Task: estimate the HSE06 result for rhombohedral LaYAl$_{2}$O$_{6}$ in R32.
Answer: calculated band gap 6.24 eV

Task: estimate the PBEsol result for the (11-20) surface of HfTiN2 in P-6m2 (4.6 Å film).
Answer: calculated band gap 0.00 eV

Q: What does HSE06 give for SrTe2O6 in Cmcm?
A: The calculated band gap is 3.26 eV.

Task: estimate the r2SCAN result for the (110) surface plane of orthorhombic PtNiAl$_{2}$ in Pmmm (8.5 Å film).
Answer: calculated band gap 0.00 eV

Q: What does PBEsol give for orthorhombic ordered K$_{0.5}$Na$_{0.5}$MnFeAs$_{2}$ in Cmm2?
A: The calculated band gap is 0.00 eV.

Q: What does LDA give for a (100)-oriented slab of ordered W$_{0.5}$Mo$_{0.5}$Si$_{2}$ (about 8 Å thick ({001} on the underlying tetragonal axes), with Al for the outermost Si)?
A: The calculated band gap is 0.00 eV.

Task: estimate the PBE+D4 result for a nanosheet of BP.
Answer: calculated band gap 0.89 eV

Q: What does PBE give for the (110) surface plane of zincblende InSb (4.7 Å film)?
A: The calculated band gap is 1.03 eV.
Experiment gives bulk InSb (zincblende, F-43m) a band gap of 0.17 eV (300 K).

Q: What does LDA give for monoclinic ordered Sn$_{0.5}$Ge$_{0.5}$S$_{2}$ in P2/m?
A: The calculated band gap is 0.67 eV.

Q: What does PBEsol give for triclinic ordered Ta$_{0.5}$Nb$_{0.5}$VO$_{5}$ in P1?
A: The calculated band gap is 1.67 eV.

Task: estimate the PBE+D3(BJ) result for MgZnSi2O6 in R3.
Answer: calculated band gap 4.37 eV

Q: What does PW91 give for trigonal ordered MgS$_{0.5}$Se$_{0.5}$ in P3m1?
A: The calculated band gap is 2.76 eV.

Q: What does HSE06 give for the (11-20) surface of InAlP2 in R3m (6.0 Å film)?
A: The calculated band gap is 1.35 eV.
Measurements on Al0.5In0.5P (alloy, F-43m) find a smallest direct gap of 2.69 eV (film, 5 K).

Task: estimate the HSE06@PBE result for the (11-20) surface of AlBN2 in R3m (5.7 Å film).
Answer: calculated band gap 3.90 eV

Task: estimate the PBE+D3(BJ) result for a sheet of MnCo2O6 in C2/m (2 layers).
Answer: calculated band gap 0.00 eV

Task: estimate the PBE result for the (100) surface plane of orthorhombic TiPtSi$_{2}$ in Pmn2$_{1}$ (3.6 Å film) (remark: doubtful: the gap is so narrow that the bands may be crossed or inverted).
Answer: calculated band gap 0.04 eV

Task: estimate the PBE+D3(BJ) result for a nanosheet of monoclinic TaVO$_{5}$ in P2$_{1}$/m (1 layer).
Answer: calculated band gap 1.90 eV

Q: What does HSE06@PBE give for the (010) surface plane of monoclinic ordered In$_{0.5}$Ga$_{0.5}$N in Cm (5.0 Å film)?
A: The calculated band gap is 1.63 eV.
Measurements on In0.5Ga0.5N (alloy, wurtzite, P63mc) find a band gap of 1.75 eV (film, 295 K, optical absorption).

Task: estimate the HSE06 result for the (010) surface plane of baddeleyite-type HfO$_{2}$ (10.3 Å film).
Answer: calculated band gap 2.93 eV
As measured, bulk HfO2 (monoclinic, P21/c) has a band gap of 5.7 eV.

Task: estimate the PBE+D3(BJ) result for a nanosheet of monoclinic ordered WS$_{1.5}$Se$_{0.5}$ in Cm (1 layer).
Answer: calculated band gap 1.82 eV

Q: What does r2SCAN give for VGeSi in F222?
A: The calculated band gap is 0.00 eV.

Task: estimate the vdW-DF-C09 result for the (100) surface plane of tetragonal ordered PbS$_{0.8}$Se$_{0.2}$ in I4/mmm (6.3 Å film).
Answer: calculated band gap 0.00 eV

Task: estimate the revTPSS result for alpha-cristobalite SiO$_{2}$.
Answer: calculated band gap 5.93 eV
In the lab, SiO2 (phase not stated) shows a band gap of 9.0 eV (300 K).

Task: estimate the PBEsol result for a nanosheet of In$_{5}$GaTe$_{2}$Se$_{4}$.
Answer: calculated band gap 1.38 eV